First-principles data

* Li3Sc(BO3)2 (P21/c): HSE06 calculated E_g^dir 6.77 eV
* CuAs4Br (#2): HSE06 calculated E_g^dir 1.21 eV
* CsCd2PCl2 (#115): HSE06 calculated band-gap energy 2.28 eV
* U2Cu3Al (#194), no spin: r2SCAN density ρ 11.85 g/cm^3, cohesive energy 4.35 eV atom⁻¹, D(E_F) 1.291 per eV per atom; vs experiment: U2Cu3Al (MgZn2 type, P63/mmc): density 12.19 g/cm³ (pycnometry)
* LuScNi2P2 (#164): r2SCAN total magnetic moment per atom 0.00 μB per atom
* Ba3Si2O7 (#160): HSE06 calculated band-gap energy 4.11 eV
* HfAuIn (#194): r2SCAN total magnetic moment per atom 0.00 μB per atom
* MnScSb2O6 (#1): r²SCAN+rVV10 (remark: the magnetic order is undecided) maximum atomic magnetic moment μ_max 3.25 μ_B, saturation magnetization 0.30 T, energy gain of the FM state over the most stable alternative spin configuration 0.0 meV per magnetic atom
* Fe4O3(PO4)2 (#2): r²SCAN+rVV10 V/N 10.4 Å³/atom
* TlAs (#14): r²SCAN+rVV10 V/N 27.8 Å³/atom
* Ba2Pb (#62): PBE ΔE_f -0.56 eV atom⁻¹; vs experiment: formation enthalpy -201 kJ/mol
* half-Heusler LiMgP (F-43m): r2SCAN V/N 17.9 Å³/atom
* CsCuCl3 (#140): r²SCAN+rVV10 V/N 25.2 Å³/atom; vs experiment: CsCuCl3 (P6122): volume 26.94 Å³/atom (diffraction)
* LaIr2Sn2 (P4/nmm): r2SCAN V/N 21.9 Å³/atom
* BiAsO4 (#11): r2SCAN density ρ 6.48 g/cm^3, cohesive energy 4.17 eV atom⁻¹; vs experiment: BiAsO4 (rooseveltite, monazite type, P21/c): density 7.21 g/cm³ (from X-ray cell)
* SrAlPbH (#156): r2SCAN ΔE_f -0.46 eV atom⁻¹
* Cs4PtCl2 (#139): r²SCAN+rVV10 density ρ 4.90 g/cm^3, ΔE vs. competing phases 54 meV atom⁻¹, cohesive energy 3.03 eV atom⁻¹
* K3Fe8F24 (#221): r²SCAN+U+rVV10 maximum atomic magnetic moment μ_max 4.06 μ_B, saturation magnetization 0.07 T, absolute DOS spin polarization at E_F 100 %, energy gain of the FM state over the most stable alternative spin configuration -88 meV per magnetic atom
* Lu3O3(BO3) (#12): PBE total magnetic moment per atom 0.00 μB per atom
* YTiCl7 (#146): r²SCAN+D4 V/N 27.5 Å³/atom
* GeAs (#156): r²SCAN+D4 ΔE_f 0.12 eV atom⁻¹
* KOCN (R3m): r2SCAN ΔE_f -1.07 eV atom⁻¹
* CaFe2S4 (C2/c): r2SCAN density ρ 2.93 g/cm^3, cohesive energy 4.37 eV atom⁻¹
* CeCoAl (Pnma): r2SCAN total magnetic moment per atom 0.00 μB per atom